Computed values

Q: What does PET-MAD-S 1.6 (machine-learned potential) give for defect chalcopyrite cadmium indium telluride (space group I-4) (under 3 GPa)?
A: The direction-averaged lattice contribution to the thermal conductivity at 300 K is 2.654 W/m·K, the phonon thermal conductivity perpendicular to the c-axis at 300 K is 2.688 W/m·K, the lattice thermal conductivity in the c direction at 300 K is 2.588 W/m·K and the orientation-averaged phonon thermal conductivity at 300 K for isotopically pure material is 2.687 W/m·K.
As measured, CdIn2Te4 (I-4) at ambient pressure has a thermal conductivity of 1.2 W/(m K) (300 K).

Q: What does PET-OMAD-S (machine-learned potential) give for trigonal ScRbS2 (space group P-3m1)?
A: The direction-averaged lattice contribution to the thermal conductivity at 300 K is 4.441 W/m·K, the phonon thermal conductivity perpendicular to the c-axis at 300 K is 5.113 W/m·K, the lattice thermal conductivity in the c direction at 300 K is 3.099 W/m·K and the orientation-averaged phonon thermal conductivity at 300 K for isotopically pure material is 4.464 W/m·K.

Q: What does rev-vdW-DF2 give for ZrSnS4 (space group P3m1) (1 + 1 superlattice)?
A: The direction-averaged lattice contribution to the thermal conductivity at 300 K is 9.444 W/m·K, the phonon thermal conductivity perpendicular to the c-axis at 300 K is 13.41 W/m·K, the lattice thermal conductivity in the c direction at 300 K is 1.519 W/m·K and the orientation-averaged phonon thermal conductivity at 300 K for isotopically pure material is 9.621 W/m·K.

Q: What does PET-OMAD-S (machine-learned potential) give for cubic beryllium telluride (BeTe) (space group F-43m) (+1.12% [110]/[001] shear strain)?
A: The direction-averaged lattice contribution to the thermal conductivity at 300 K is 87.69 W/m·K and the orientation-averaged phonon thermal conductivity at 300 K for isotopically pure material is 168.7 W/m·K.

Task: estimate the PET-OMat-S (machine-learned potential) result for rhombohedral Al2B3N5 (space group R3m) (under 10 GPa).
Answer: direction-averaged lattice contribution to the thermal conductivity at 300 K 108.5 W/m·K, phonon thermal conductivity perpendicular to the c-axis at 300 K 130.6 W/m·K and orientation-averaged phonon thermal conductivity at 300 K for isotopically pure material 114.4 W/m·K

Q: What does PBEsol give for YTeF (space group P-6m2) (remark: doubtful: two programs disagree under PBEsol)?
A: The direction-averaged lattice contribution to the thermal conductivity at 300 K is 5.179 W/m·K, the phonon thermal conductivity perpendicular to the c-axis at 300 K is 4.639 W/m·K and the orientation-averaged phonon thermal conductivity at 300 K for isotopically pure material is 5.280 W/m·K.

Q: What does PBEsol give for orthorhombic SnHfBa4O8 (space group Cmmm)?
A: The direction-averaged lattice contribution to the thermal conductivity at 300 K is 3.696 W/m·K and the orientation-averaged phonon thermal conductivity at 300 K for isotopically pure material is 3.704 W/m·K.

Q: What does PET-MAD-S 1.6 (machine-learned potential) give for alpha-boron suboxide?
A: The direction-averaged lattice contribution to the thermal conductivity at 300 K is 140.5 W/m·K, the phonon thermal conductivity perpendicular to the c-axis at 300 K is 153.2 W/m·K, the lattice thermal conductivity in the c direction at 300 K is 115.0 W/m·K and the orientation-averaged phonon thermal conductivity at 300 K for isotopically pure material is 159.6 W/m·K.

Q: What does PET-OMat-S (machine-learned potential) give for MgCdC2N4 (space group R-3m) (2 + 2 superlattice)?
A: The direction-averaged lattice contribution to the thermal conductivity at 300 K is 3.695 W/m·K, the phonon thermal conductivity perpendicular to the c-axis at 300 K is 3.853 W/m·K, the lattice thermal conductivity in the c direction at 300 K is 3.377 W/m·K and the orientation-averaged phonon thermal conductivity at 300 K for isotopically pure material is 3.717 W/m·K.

Q: What does r2SCAN give for cubic ordered Hg0.75Cd0.25S (space group P-43m) (remark: doubtful)?
A: The direction-averaged lattice contribution to the thermal conductivity at 300 K is 0.693 W/m·K and the orientation-averaged phonon thermal conductivity at 300 K for isotopically pure material is 0.697 W/m·K.

Task: estimate the PET-OMAD-S (machine-learned potential) result for trigonal Al2BAs3 (space group P3m1).
Answer: direction-averaged lattice contribution to the thermal conductivity at 300 K 28.42 W/m·K, phonon thermal conductivity perpendicular to the c-axis at 300 K 30.79 W/m·K, lattice thermal conductivity in the c direction at 300 K 23.66 W/m·K and orientation-averaged phonon thermal conductivity at 300 K for isotopically pure material 28.58 W/m·K

Task: estimate the PBEsol result for zinc-blende GaSb (space group F-43m).
Answer: direction-averaged lattice contribution to the thermal conductivity at 300 K 32.35 W/m·K and orientation-averaged phonon thermal conductivity at 300 K for isotopically pure material 33.24 W/m·K
When it is measured, the thermal conductivity is 32 W/(m K).

Task: estimate the r2SCAN result for rhombohedral ordered Cd0.2Hg0.2Zn0.6Te (space group R3m) (remark: doubtful).
Answer: direction-averaged lattice contribution to the thermal conductivity at 300 K 2.404 W/m·K and orientation-averaged phonon thermal conductivity at 300 K for isotopically pure material 2.447 W/m·K

Task: estimate the PET-OMAD-S+D3(BJ) (machine-learned potential) result for orthorhombic SiSeS (space group I212121) (remark: doubtful: it relaxed to a cell whose proportions differ from the given one's by over 8%).
Answer: direction-averaged lattice contribution to the thermal conductivity at 300 K 4.931 W/m·K and orientation-averaged phonon thermal conductivity at 300 K for isotopically pure material 5.080 W/m·K

Q: What does PET-OMat-S (machine-learned potential) give for Sn2Ge3SiN8 (space group R3m) (+0.75% uniaxial strain along [0001])?
A: The direction-averaged lattice contribution to the thermal conductivity at 300 K is 9.681 W/m·K, the phonon thermal conductivity perpendicular to the c-axis at 300 K is 9.861 W/m·K, the lattice thermal conductivity in the c direction at 300 K is 9.320 W/m·K and the orientation-averaged phonon thermal conductivity at 300 K for isotopically pure material is 9.978 W/m·K.

Q: What does PET-OMAD-S (machine-learned potential) give for wurtzite GaN (space group P63mc) (+1.5% shear strain between [0001] and [1-100])?
A: The direction-averaged lattice contribution to the thermal conductivity at 300 K is 206.3 W/m·K, the phonon thermal conductivity perpendicular to the c-axis at 300 K is 207.4 W/m·K, the lattice thermal conductivity in the c direction at 300 K is 204.2 W/m·K and the orientation-averaged phonon thermal conductivity at 300 K for isotopically pure material is 271.7 W/m·K.
Experiment gives GaN (P63mc) a thermal conductivity of 2 W/(cm K) (single crystal, 1e+18 carriers per cm³, in the basal plane, 298 K, n-type, laser flash). Experiment gives unstrained GaN (P63mc) a thermal conductivity of 210 W/(m K) (300 K) and a thermal conductivity of 200 W/(m K) (along c).